DFT results

r2SCAN gives Ti2CoNi in P4/mmm, no. 123 an atomic volume of 13.4 A^3/atom.

r2SCAN+U predicts that Li3NiSbO5 in P-1, no. 2 has an atomic volume of 9.4 A^3/atom.

r2SCAN+U gives Ba9FeO10 in P-3m1, no. 164 an atomic volume of 21.4 A^3/atom.

r2SCAN predicts that CaCu2O3 in Cmmm, no. 65 has an atomic volume of 11.8 A^3/atom.

r2SCAN gives CuPa2O6 in Immm, no. 71 an atomic volume of 14.8 A^3/atom.

r2SCAN predicts that Zr2AgAl3 in P6_3/mmc, no. 194 has an atomic volume of 17.9 A^3/atom.

r2SCAN predicts that KLi(OCN)2 in C2/m has an atomic volume of 14.4 A^3/atom.

r2SCAN predicts that Ca2Mn3Fe in C2, no. 5 has an atomic volume of 20.9 A^3/atom.

PBE gives RbEuGdF6 in P-3, no. 147 an atomic volume of 17.2 A^3/atom.

r2SCAN predicts that CaCo2 in P63/mmc has an atomic volume of 15.8 A^3/atom.

r2SCAN0 predicts that NaBeCl3 in P-1, no. 2 has an atomic volume of 24.0 A^3/atom.

r2SCANh gives rutile (TiO2) an atomic volume of 10.3 A^3/atom. In experiments on it, the volume is 10.40 Å³/atom (diffraction).

PBE0 predicts that KBrF6 in Fm-3m, no. 225 has an atomic volume of 23.4 A^3/atom.

r2SCAN+U gives MgVF6 in P-1, no. 2 an atomic volume of 12.5 A^3/atom.

r2SCAN+rVV10 gives NaRuWO6 in R3, no. 146 an atomic volume of 11.8 A^3/atom.

r2SCAN predicts that Rb2Nb3Tc3Te6 in Pm, no. 6 has an atomic volume of 29.0 A^3/atom.